Calculated properties

| Compound | Symmetry | Method | Cell volume per atom [Å^3/atom] | experiment |
|---|---|---|---|---|
| triclinic Ir$_2$Ca$_{13}$ | P$\bar{1}$ | r2SCAN meta-GGA | 38.3 | - |
| orthorhombic PdIr$_5$ | Cmmm | r2SCAN meta-GGA | 14.3 | - |
| monoclinic Pu$_2$URb$_3$S$_6$ | C2/m | r2SCAN+rVV10 | 28.4 | - |
| tetragonal ZnPt$_9$Y$_2$ | P4/mmm | r2SCAN meta-GGA | 16.4 | - |
| cubic GaCuRhSc | F$\bar{4}$3m | r2SCAN meta-GGA | 14.8 | - |
| HfTi7N8 | Fm-3m | r2SCAN meta-GGA | 9.8 | - |
| orthorhombic In$_8$Pd$_3$Ba$_3$ | Immm | r2SCAN meta-GGA | 27.0 | - |
| Sr2LaPaAs4 | P2/m | r2SCAN+rVV10 | 28.8 | - |
| Tc2N | P63/mmc | r2SCAN meta-GGA | 11.1 | - |
| monoclinic C$_{14}$H$_{10}$Br$_2$Cu$_2$N$_4$ | P2$_1$/c | r2SCAN+rVV10 | 11.4 | - |
| Mg2Hf4CN | P-3m1 | r2SCAN meta-GGA | 17.7 | - |
| tetragonal AgPt$_5$As | P4/mmm | r2SCAN meta-GGA | 16.2 | - |
| tetragonal In$_3$AgLa | I4mm | r2SCAN meta-GGA | 25.6 | - |
| monoclinic Cu$_2$Ag$_4$F$_9$ | C2/c | r2SCAN meta-GGA | 14.0 | - |
| C14H15Cl2NS | P-1 | r2SCAN+rVV10 | 10.3 | - |
| MgPtGa4 | Cmcm | r2SCAN meta-GGA | 17.6 | - |
| rhombohedral PuThO$_4$ | R$\bar{3}$m | r2SCAN+U | 13.9 | - |
| monoclinic Pt$_3$Rb$_8$O$_8$ | C2/m | r2SCAN+rVV10 | 23.4 | - |
| tetragonal Pd$_9$Ta$_2$Te | P4/mmm | r2SCAN meta-GGA | 15.9 | - |
| K2(HF)4(HF2)F | P21/c | r2SCAN meta-GGA | 11.8 | volume 12.23 Å³/atom (diffraction) |
| tetragonal AgPrOSe | P4/nmm | r2SCAN meta-GGA | 19.8 | - |
| rhombohedral Ag$_2$PdIrBa$_6$ | R3 | r2SCAN meta-GGA | 42.3 | - |
| rhombohedral Cd$_4$HgF$_{10}$ | R$\bar{3}$m | r2SCAN meta-GGA | 13.3 | - |
| cubic Pa$_3$ThK$_4$O$_{12}$ | Im$\bar{3}$m | r2SCAN meta-GGA | 16.9 | - |
| rhombohedral K$_2$RbAsCl$_6$ | R3 | r2SCAN+rVV10 | 31.4 | - |
| monoclinic ULa$_2$Ba$_3$As$_6$ | C2/m | r2SCAN+rVV10 | 31.3 | - |
| trigonal SnMg$_2$Tl$_3$Cl$_9$ | P$\bar{3}$m1 | r2SCAN+rVV10 | 27.0 | - |
| monoclinic NiP$_4$O$_{12}$ | C2/c | r2SCAN+U | 12.5 | - |
| LaPdTe | P-6m2 | r2SCAN+rVV10 | 25.2 | - |
| Ta3I7 | Cmce | r2SCAN+rVV10 | 34.7 | volume 33.87 Å³/atom (diffraction) |
| orthorhombic Ag$_3$La$_2$CsS$_5$ | Cmcm | r2SCAN+rVV10 | 25.2 | - |
| LaCuGa2Si | Imm2 | r2SCAN meta-GGA | 18.5 | - |